{"formula": "Zr4S5Se3", "sg": "Cm", "xc": "HISS+SOC", "calculated band gap [eV]": 1.1}
{"formula": "RhNi2Zn3", "sg": "P4/mmm", "xc": "r2SCAN meta-GGA", "calculated band gap [eV]": 0.0}
{"formula": "Mg3CdTe4", "sg": "P-43m", "experiment": "Mg3CdTe4 (alloy, F-43m): band gap = 2.8 eV (film)", "xc": "SCAN", "calculated band gap [eV]": 2.3}
{"formula": "LiAgIn2Se4", "sg": "I-4", "xc": "HLE17", "calculated band gap [eV]": 1.6}
{"formula": "Y2AuAg", "sg": "Amm2", "xc": "HSEsol", "calculated band gap [eV]": 0.0}
{"formula": "rhombohedral SnZrF6", "sg": "R-3, rhombohedral", "xc": "HSE12s", "calculated band gap [eV]": 5.6}
{"formula": "monoclinic GaBiIn2S6", "sg": "Cm, monoclinic", "xc": "HSE06+D3(BJ)", "calculated band gap [eV]": 2.1}
{"formula": "tetragonal CaScRh2", "sg": "P4/mmm, tetragonal", "case": "on the lattice of CaYRh2", "xc": "DFT (PBEsol)", "calculated band gap [eV]": 0.0}
{"formula": "β-tungsten diphosphide", "case": "-2% biaxial strain in the (100) plane", "experiment": "unstrained WP2 (Cmc21): band gap = 0 eV (a metal, no gap)", "xc": "HSE06 hybrid DFT", "calculated band gap [eV]": 0.0}
{"formula": "orthorhombic Sc3B4", "sg": "Immm, orthorhombic", "xc": "SG4", "calculated band gap [eV]": 0.0}
{"formula": "orthorhombic HfScSi", "sg": "Ima2, orthorhombic", "xc": "r2SCAN meta-GGA", "calculated band gap [eV]": 0.0}
{"formula": "orthorhombic AsPO4", "sg": "Cmcm, orthorhombic", "xc": "DD-r2SCANH", "calculated band gap [eV]": 6.7}
{"formula": "ScAs3S6", "sg": "R3m", "case": "on the lattice of ScAs3Se6", "xc": "HSE06+D3(BJ)", "calculated band gap [eV]": 1.0}
{"formula": "monoclinic K2CdBr4", "sg": "C2/m, monoclinic", "xc": "HSE06 hybrid DFT", "calculated band gap [eV]": 4.0}
{"formula": "monoclinic NbAl", "sg": "Cm, monoclinic", "xc": "HISS", "calculated band gap [eV]": 0.0}
{"formula": "rhombohedral InGa3AlSb5", "sg": "R3m, rhombohedral", "case": "+1% biaxial strain in the (0001) plane", "xc": "HISS", "calculated band gap [eV]": 0.8}
{"formula": "monoclinic Ag4S5O", "sg": "C2, monoclinic", "xc": "vdW-DF2", "remark": "doubtful: it relaxed to a cell whose proportions differ from the given one's by over 8%", "calculated band gap [eV]": 0.0}
{"formula": "orthorhombic ordered Mg0.5Zn0.5O", "sg": "Pmmn, orthorhombic", "case": "at 4 GPa", "experiment": "Mg0.5Zn0.5O (alloy): band gap = 4.5 eV (film)", "xc": "PBEsol+D3(BJ)", "calculated band gap [eV]": 2.5}
{"formula": "tetragonal HfCuGe", "sg": "P4/nmm, tetragonal", "xc": "r2SCAN meta-GGA", "calculated band gap [eV]": 0.0}
{"formula": "NbV3Fe4Sb4", "sg": "P-43m", "xc": "HSEsol+SOC", "calculated band gap [eV]": 1.2}
{"formula": "orthorhombic W2Nb", "sg": "Cmmm, orthorhombic", "xc": "BLYP", "calculated band gap [eV]": 0.0}
{"formula": "antifluorite Li2Te", "sg": "Fm-3m", "case": "-1.5% biaxial strain in the (001) plane, other dimensions held", "xc": "HSE06 hybrid DFT", "calculated band gap [eV]": 3.1}
{"formula": "rhombohedral Ge2Bi2Te5", "sg": "R3m, rhombohedral", "xc": "HSE06 hybrid DFT", "calculated band gap [eV]": 0.4}
{"formula": "rhombohedral MgHg2ZnSe4", "sg": "R3m, rhombohedral", "case": "on the lattice of MgHg2ZnS4", "xc": "r2SCAN+D3(BJ)-ATM", "calculated band gap [eV]": 0.8}
{"formula": "trigonal BaSrAg2As2", "sg": "P-3m1, trigonal", "xc": "HSE06 hybrid DFT", "calculated band gap [eV]": 0.5}
{"formula": "rhombohedral In3GaS3Se3", "sg": "R3, rhombohedral", "xc": "DFT-LDA", "calculated band gap [eV]": 0.0}
{"formula": "C49 HfSi2", "sg": "Cmcm", "experiment": "band gap = 0 eV (metallic, no gap)", "xc": "DFT (PBEsol)", "calculated band gap [eV]": 0.0}
{"formula": "cubic barium zirconium oxide", "sg": "Pm-3m, cubic", "case": "+4.5% shear strain between [110] and [001]", "experiment": "unstrained BaZrO3 (cubic perovskite, Pm-3m): band gap = 5.33 eV", "xc": "HSE06 hybrid DFT", "calculated band gap [eV]": 4.4}
{"formula": "Lu4InGaN6", "sg": "P2/m", "xc": "r2SCAN meta-GGA", "calculated band gap [eV]": 1.4}
{"formula": "monoclinic K2CaCl4", "sg": "C2/m, monoclinic", "xc": "vdW-DF3-opt2", "calculated band gap [eV]": 5.0}
{"formula": "orthorhombic MoIr2", "sg": "Cmcm, orthorhombic", "xc": "r2SCAN meta-GGA", "calculated band gap [eV]": 0.0}
{"formula": "monoclinic Y4Co4InGa", "sg": "C2/m, monoclinic", "xc": "DFT-LDA", "calculated band gap [eV]": 0.0}